Formula	Symmetry	Case	experiment	Functional	Remark	Result
VF3	R-3c	-	density 3360 kg/m³ (rhombohedral)	r2SCAN+U	-	mass density 3.57 g/cm^3; E_hull (compound itself excluded from the hull) -127 meV atom⁻¹
RbSrBi	P4/nmm	(103) surface	-	r2SCAN+rVV10	-	surface energy γ 0.34 J/m2
HfBaSe2	P63/mmc	-	-	r2SCAN+rVV10	-	E_f -1.55 eV per atom
InN	Pnnm	-	InN (wurtzite, P63mc): formation enthalpy -19.3 kJ/mol	r²SCAN	-	E_f -0.08 eV per atom
Rb3TeF	Pm-3m	(110) slab	-	r2SCAN+rVV10	-	E_vac − E_VBM (semilocal DFT) 2.38 eV; depth of the conduction band minimum below the vacuum level in semilocal DFT -0.47 eV
Ta5B6	Cmmm	-	volume 10.61 Å³/atom (diffraction)	r²SCAN	-	volume per atom 10.6 Å3/atom
Al6Co8Y9Lu	Pm	-	-	r²SCAN	-	site magnetic moment (max.) 1.47 μB; spontaneous magnetization 0.00 T; Fermi-level spin polarization magnitude 2 %; energetic preference for ferromagnetism over the lowest-lying alternative ordering -56 meV per magnetic atom
LiTiO5As	P21/c	-	-	r2SCAN+rVV10	-	E_f -2.36 eV per atom
MgSn2O5	Cmcm	-	-	r²SCAN	-	E_f -2.10 eV per atom
WHoO4Br	P-1	(1-10) slab	-	r²SCAN	-	surface energy γ 0.46 J/m2
Zn3BeCa2P4	C2/m	-	-	r²SCAN	-	B0 77 GPa
Tm4Ba3O9	R32	-	-	HSE	-	mass density 7.86 g/cm^3; E_hull (compound itself excluded from the hull) 3 meV atom⁻¹
Pt2Si	I4/mmm	-	-	r²SCAN	-	surface energy γ of the lowest-energy face in its most stable termination 1.53 J/m2; work function Φ for the most stable facet and termination 5.07 eV; Pt fraction of the lowest-energy surface in top view 69 %
Ti4N5	Cmcm	-	-	GGA-PBEsol	-	mass density 4.85 g/cm^3; E_hull (compound itself excluded from the hull) 117 meV atom⁻¹; N(EF) 0.20 per eV per atom
Ga2Pt2Mg3Ca	P3m1	-	-	GGA-PBEsol	-	B0 68 GPa
Cu11As	P4/mmm	-	-	r²SCAN	-	E_f 0.02 eV per atom
BaCaPd4Si4	P4/mmm	(102) surface	-	r²SCAN	-	work function Φ 3.43 eV
Y3O3SeF	R-3m	-	-	G₀W₀@r2SCAN	-	quasi-particle gap from single-shot GW 4.11 eV
CrMnSrCsN4	Pbcm	-	-	GGA-PBEsol	-	E_f -0.69 eV per atom
GaZnCo	P4/nmm	-	-	r²SCAN	-	B0 136 GPa
TcBeZn6Hg10O18	P1	-	-	HSEsol	-	volume per atom 15.6 Å3/atom
Sc2O3	R-3m	(0001) slab	-	r²SCAN	-	surface energy γ 0.03 J/m2
LiCu2PS4	Pmn21	-	-	a fit to the RPA's screening (on r2SCAN's bands)	-	inverse screening radius 1.27 Å⁻¹
tetragonal inverse spinel Zn2GeO4	-	-	-	r2SCAN+rVV10	-	me* 0.27 m₀
YGeCl	P4/nmm	-	-	r2SCAN+rVV10	-	mass density 5.17 g/cm^3; E_hull (compound itself excluded from the hull) 90 meV atom⁻¹; cohesive energy Ec 4.83 eV per atom; N(EF) 0.16 per eV per atom
hexagonal SnFe3	-	(11-20) slab	-	r²SCAN	-	surface energy γ 1.44 J/m2
CmGa15As16	I-43m	-	-	r²SCAN	the magnetic order is undecided	site magnetic moment (max.) 6.73 μB; spontaneous magnetization 0.11 T; energetic preference for ferromagnetism over the lowest-lying alternative ordering 0.0 meV per magnetic atom
MoTa15ThBa7O48	P3	-	-	HSE	-	theoretical bandgap energy 2.57 eV
chalcopyrite SnBeP2	-	-	-	the study of doping limits (r2SCAN+rVV10, against HSE06's band edges)	-	p-type Fermi-level pinning energy above the valence-band maximum -0.09 eV; n-type pinning energy below the CBM -0.01 eV
Ag2RuTi2	I4/mmm	-	-	r²SCAN	-	net magnetization 0.00 μ_B/atom
Be2SiC2	P42/nmc	(203) slab	-	r²SCAN	-	surface energy γ 1.84 J/m2
W3V2O12	Pbcn	-	-	r²SCAN	the magnetic order is undecided	site magnetic moment (max.) 1.45 μB; spontaneous magnetization 0.16 T